When In2NP (Pmn21) is calculated with r2SCAN, the mean atomic volume is 20 Å³/atom.

When TiNb2 (Cmmm) is calculated with HSE06 (remark: without LO-TO splitting), the highest-frequency Γ mode without LO–TO splitting is 240 cm^-1.

When Nb4AuC2S (P-6m2) is calculated with r²SCAN+D3(BJ), the calculated electronic band gap is 0.0 eV.

We ran r2SCAN on Zn2OSe (I-42d) and found that its formation energy from the elements is -1.1 eV atom⁻¹.

As measured, TeO3 (R-3c) has a band gap of 3.1 eV (reanalysis of a published diffuse reflectance spectrum). When beta-tellurium trioxide is calculated with HSEsol, the calculated electronic band gap is 2.9 eV.

When AgCu5 (Pmmm) is calculated with BEEF-vdW, the formation energy from the elements is 0.1 eV atom⁻¹.

When LaLu2NO2 (P-3m1) is calculated with MACE-MPA-0 (machine-learned potential), the bulk modulus is 149 GPa.

When NiCuAl2 (I-4m2) is calculated with r2SCAN, the unit-cell parameter a is 3.590 Å, the cell parameter along the c axis is 7.699 Å, the density is 5.898 g/cc and the mean nearest-neighbor separation is 2.538 Å.

We ran DSH on Na6OS2 (P-3m1) and found that its calculated smallest direct gap is 4.273 eV.

When strontium orthogermanate (I4/mmm) is calculated with r2SCAN, the lowest zone-center optical phonon frequency (negative if imaginary) is 131.4 cm^-1, the average high-frequency dielectric constant is 3.742, the mean long-wavelength refractive index is 1.935 and the linear birefringence (e-ray index minus o-ray index) is -0.004.

When LaY5Mo2O12 (P1) is calculated with WC (remark: doubtful: it includes the strain energy of another functional's geometry), the formation energy from the elements is -3.2 eV atom⁻¹.

When Ba2BiTaO6 (C2/m) (+1% [001] uniaxial strain) is calculated with PBEsol, the ΔE vs. the undeformed cell is 0.800 meV per atom and the stress along the uniaxial loading direction (positive for tension) is 1.660 GPa.

We ran TM on Pt5Au (P4/mmm) (under an applied pressure of 15 GPa) and found that its mean density of states in a window of roughly ±0.2 eV centred on EF is 1.373 states/eV per atom.

When ScFeAu4 (P4/mmm) is calculated with HSE06, the calculated electronic band gap is 0.0 eV.

We ran RS-DDH on KSnS3 (P-1) ((001) biaxial strain, ε = -3%) and found that its calculated smallest direct gap is 3.064 eV.

We ran PBEsol on Ca3Sn2PbTe6 (C2/m) ((001)-plane biaxial strain: +1%, cell clamped out of plane) and found that its lowest zone-center optical phonon frequency (negative if imaginary) is 15.33 cm^-1.

We ran r²SCAN+SOC on Ba2Sr2ZnCd (Amm2) and found that its mean atomic volume is 42 Å³/atom.

We ran SevenNet-l3i5+D3(BJ) (machine-learned potential) on half-Heusler HfRhBi and found that its polycrystalline P-wave velocity is 3.897 km s⁻¹, its shear sound speed (polycrystalline) is 1.668 km s⁻¹ and its Debye temperature ΘD from the average sound velocity is 201.8 K.

We ran PBEsol on ZnSn3 (I4/mmm) and found that its density is 7.341 g/cc, its mean nearest-neighbor separation is 3.161 Å, its unit-cell parameter a is 4.845 Å, its cell parameter along the c axis is 8.125 Å and its Zn-site bond length averaged over the 12 nearest neighbours is 3.249 Å.

When Ba2LaTaO6 (R-3) ((0001) biaxial strain, ε = -1%) is calculated with LDA, the calculated electronic band gap is 3.7 eV.

When LaNi2P2 (I4/mmm) (under an applied pressure of 6 GPa) is calculated with r2SCAN, the lowest zone-center optical phonon frequency (negative if imaginary) is 100.4 cm^-1.

We ran TM on Fe2CuAl3 (P4/mmm) (remark: doubtful: it includes the strain energy of another functional's geometry) and found that its formation energy from the elements is -0.3 eV atom⁻¹.

We ran r2SCAN on CaZnSn (C2/m) and found that its mean density of states in a window of roughly ±0.2 eV centred on EF is 0.317 states/eV per atom, its isotropically averaged Drude plasma energy is 3.267 eV and its orientation-averaged ρλ product is 26.71 10⁻¹⁶ Ω m².

In experiments on ZrO2 (tetragonal, P42/nmc) at ambient pressure, the highest zone-centre phonon is 648 cm⁻¹ (powder, Raman spectroscopy). When ZrO2 (P42/nmc) (at 10 GPa) is calculated with PBEsol (remark: without LO-TO splitting), the highest-frequency Γ mode without LO–TO splitting is 686 cm^-1.

In the lab, TiN (Fm-3m) shows a shear modulus of 192 GPa (cubic), a Young's modulus of 340 GPa, a C11 of 625 GPa (cubic), a C12 of 165 GPa (cubic) and a C44 of 163 GPa (cubic). We ran r2SCAN on rock-salt TiN (Fm-3m) and found that its mean density of states in a window of roughly ±0.4 eV centred on EF is 0.415 states/eV per atom, its polycrystalline shear modulus in the Voigt-Reuss-Hill approximation is 203.7 GPa, its Young's modulus E in the Hill approximation is 496.9 GPa, its elastic constant C11 is 633.8 GPa, its elastic constant C12 is 126.5 GPa and its elastic constant C44 is 175.8 GPa.

We ran PBEsol on CsRbH4P2 (Pm) and found that its calculated electronic band gap is 1.9 eV.

We ran PBEsol on Ba3Au2Cd2As4 (P-3m1) and found that its unit-cell parameter a is 4.513 Å, its cell parameter along the c axis is 16.57 Å, its density is 7.558 g/cc and its mean nearest-neighbor separation is 2.849 Å.

In the lab, AgInTe2 (chalcopyrite, I-42d) shows a band gap of 0.96 eV. We ran LDA on silver indium telluride (C2/m) and found that its calculated electronic band gap is 0.0 eV.

When RhAg2 (I4/mmm) is calculated with vdW-DF2, the formation energy from the elements is 0.2 eV atom⁻¹.

We ran PBEsol on Pb3Cd2S2Se3 (R3m) (remark: without LO-TO splitting) and found that its highest-frequency Γ mode without LO–TO splitting is 227 cm^-1.

We ran r2SCAN on Ga2Al2N3Sb (P3m1) (under an applied pressure of 5 GPa) and found that its lowest zone-center optical phonon frequency (negative if imaginary) is 31.64 cm^-1.

When W2GaC (P63/mmc) (at 4.5 GPa) is calculated with HSE06, the calculated electronic band gap is 0.0 eV.